DFT results

r2SCAN gives the (11-1) surface of Be2Si2As3P (C2) a specific surface energy of 1.04 J m⁻².
r2SCAN predicts that GaP<sub>3</sub>N<sub>6</sub> (Fdd2) has a formation enthalpy of -0.48 eV per atom.
Experiment gives PbGa2O4 (P1) a volume of 15.07 Å³/atom (diffraction). PBEsol gives PbGa<sub>2</sub>O<sub>4</sub> (Pnma) an average volume per atom of 13.8 Å³ per atom.
r2SCAN gives AuSbS<sub>2</sub> (C2/c) a density ρ of 5.81 g/cm^3, an energy above the convex hull of competing phases of 26 meV atom⁻¹ and a cohesion energy of 3.17 eV per atom.
r2SCAN+rVV10 gives Cu<sub>2</sub>InGaO<sub>4</sub> (P-3m1) a formation enthalpy of -1.40 eV per atom.
r2SCAN gives RhGa6 (Ccce) a formation enthalpy of -0.23 eV per atom.
r2SCAN predicts that Bi<sub>2</sub>FeScO<sub>6</sub> (P2<sub>1</sub>) has a magnetic moment per atom of 0.00 Bohr magnetons per atom.
In the lab, Zr2Si (I4/mcm) shows a volume of 19.39 Å³/atom (diffraction). r2SCAN gives Zr<sub>2</sub>Si (I4/mcm) an average volume per atom of 19.4 Å³ per atom.
G0W0@r2SCAN gives PdTe<sub>3</sub> (R-3m) a G0W0 electron lifetime at 2 eV of 5.4 fs, an electron inelastic mean free path λ at 2 eV in the G0W0 approximation of 4.4 nm, an electron inelastic mean free path λ at 5 eV in the G0W0 approximation of 3.0 nm, a G0W0 hole lifetime at 2 eV of 6.2 fs and an inelastic mean free path (IMFP) of 2 eV holes from G₀W₀ of 3.8 nm.
AMSET without the carriers' screening of phonons (r2SCAN's bands fitted to HSE06's, without spin-orbit coupling) predicts that FeOCl-type ZrNI (temperature: 300, bands: hse06, carriers: electrons, doping: 18) has an electron mobility at 300 K (AMSET) of 106 cm²/Vs, an electron mobility μ<sub>e</sub> at 300 K along the second-highest-mobility axis (AMSET) of 151 cm²/Vs, a POP share of the total electron scattering rate at 300 K (pure crystal) of 87 %, an inverse electron lifetime due to polar phonons in the impurity-free crystal at 300 K of 31.9 per ps, an electron mobility at n = 10¹⁸ cm⁻³ and 300 K (AMSET) of 78 cm²/Vs and a σ (AMSET, n-type, 10¹⁸ cm⁻³, 300 K) of 12 S/cm.
HSE06 predicts that BiSbTe<sub>3</sub> (R3m) has a computed smallest direct band-gap energy E<sub>g</sub>,dir of 0.64 eV.
r2SCANh gives CsRbLuGaO<sub>4</sub> (I-4) a static ε<sub>r</sub> of 9.7.
HSE06+D3 predicts that Cd2AsI (Pbam) has a magnetic moment per atom of 0.00 Bohr magnetons per atom.
PBEsol predicts that Li2PtAl3O6 (R-3m) (wavelength: 633, thickness: 10) has a plasma energy (minimum over polarisation directions) of 0.01 eV, a middle principal plasma frequency normalised by the highest of 1, an optical reflectance for 633 nm light of 13 %, a Q<sub>LSP</sub> (−ε′/ε″) at 633 nm of 0.00, a perceptual lightness L* of 47 and an a* value of -3.
r2SCAN gives AuGe (Cmmm) a Fermi velocity (RMS average) of 6.96 10⁵ m/s, an ω<sub>p</sub>,a of 3.53 eV, a plasma frequency for light polarized along b of 0.88 eV and a plasma energy along the c direction of 4.50 eV.
r2SCAN predicts that the (001) surface of Ag<sub>2</sub>WO<sub>4</sub> (Pnnm) has a specific surface energy of 0.32 J m⁻².